Calculated properties

HSE06 hybrid DFT run on beta-Si₃N₄ finished: computed band gap = 5.70 eV; vs expt.: Si3N4 (amorphous): band gap = 5.0 eV (298 K)
DFT (PBE) run on wolframite InTaO₄ (space group P2/c) finished: computed band gap = 3.55 eV
DFT (PBE) run on orthorhombic CaF₂, (0 0 1) facet, 7.0-Å-thick slab finished: computed band gap = 6.88 eV; vs expt.: bulk CaF2 (Fm-3m): band gap = 12.0 eV (approximate value)
HSE06@PBE run on YTaO₄ (space group I-4m2) finished: computed band gap = 4.33 eV; vs expt.: YTaO4 (phase not stated): optical gap = 5.1 eV (undoped, absorption and luminescence spectra)
DFT (PBE) run on Ga3AlN4 (space group Pm) finished: computed band gap = 2.23 eV; vs expt.: Al0.25Ga0.75N (alloy): optical gap = 4.2 eV (film, nanostructure, 10 K, approximate absorption edge, waveguide layer in GaN quantum dot heterostructure, photoluminescence excitation)
HSE06 hybrid DFT run on MgSc4In2HfO12 (space group C2) finished: computed band gap = 4.21 eV
DFT (PBEsol) run on InBeN (space group Cmce), (0 0 1) facet, 10.1-Å-thick slab finished: computed band gap = 0.00 eV
LAK run on Hf3TiO8 (space group Immm) finished: computed band gap = 3.16 eV
DFT (PBEsol) run on HfGe₂ (space group Cmcm), (0 1 0) facet, 14.7-Å-thick slab finished: computed band gap = 0.00 eV; vs expt.: bulk HfGe2 (Cmcm): band gap = 0 eV (a metal, no gap)
HSE06@PBE run on InSbY₃Al₃N₈ (space group Pm) finished: computed band gap = 2.22 eV
DFT (PBE) run on B2 PdCu (space group Pm-3m) finished: computed band gap = 0.00 eV; vs expt.: band gap = 0 eV (metallic, no gap)
DFT (PBE) run on Cu2O (space group Pn-3m), (111) surface, 5.0 Å film finished: computed band gap = 0.79 eV; vs expt.: bulk Cu2O (cuprite, Pn-3m): band gap = 2.2 eV